Computed values

orthorhombic La2TaNb3Rh4 in C222, no. 21 was studied in PET-OMat-S (machine-learned potential), where its energy of formation equals -0.36 eV/atom.
When InTe (Fm-3m) is measured, the volume is 29.22 Å³/atom (diffraction). monoclinic InTe in Cm, no. 8 was studied in vdW-DF-C09, where its volume equals 35.4 Å³/atom.
Within LDA+U, MgHg2Pb2S5 in Imm2 is found to have a mean electron mass of 1.15 m_e.
Experiment gives unstrained BeO (wurtzite, P63mc) a band gap of 10.6 eV. Within hybrid DFT (HSE06), wurtzite BeO in P63mc, no. 186 (+3.6% [0001]/[1-100] shear strain) is found to have a calculated smallest direct gap of 9.427 eV.
tetragonal Na2MgZnAs2 in P-4m2, no. 115 was studied in DFT-PBEsol, where its density equals 3.672 g/cm³, its mean distance to the nearest neighbour equals 2.748 Å, its lattice constant a equals 4.503 Å, its lattice constant c equals 6.367 Å and its mean distance from the Na site to its 4 nearest neighbours equals 2.758 Å.
tetragonal Rh2PdZn3 in P4/mmm, no. 123 ((100) plane strained biaxially by +0.5%) was studied in DFT (LDA), where its calculated band gap equals 0.00 eV.
tetragonal La2O2Se in I4/mmm, no. 139 (under biaxial strain of +1% in the (001) plane, other dimensions fixed) was studied in MS1, where its energy relative to the unstrained cell equals 2.260 meV/atom and its mean in-plane stress, positive in tension equals 1.938 GPa.
In experiments on Ca2SiO4 (larnite, P21/c), the formation enthalpy is -2307 kJ/mol (298 K). K2NiF4-type Ca2SiO4 was studied in RPA@r²SCAN, where its energy of formation equals -3.21 eV/atom.
MgCd5 in P-62m was studied in DFT (r2SCAN), where its volume equals 21.4 Å³/atom.
WC-type NbN in P-6m2 (-2% uniaxial strain along [11-20]) was studied in DFT-PBEsol, where its lowest optical phonon at the zone centre (negative if imaginary) equals 532.0 cm⁻¹.
Within SevenNet-0 (machine-learned potential), rhombohedral CuSiAsS in R3m, no. 160 is found to have a lowest optical phonon at the zone centre (negative if imaginary) of 74.14 cm⁻¹.
rhombohedral Hf2VMo2 in R-3m, no. 166 (+3.6% uniaxial strain parallel to [11-20]) was studied in DFT-PBEsol, where its density of states within about 0.2 eV of the Fermi level equals 1.117 states/eV per atom, its energy relative to the unstrained cell equals 7.854 meV/atom and its uniaxial stress, positive in tension equals 4.033 GPa.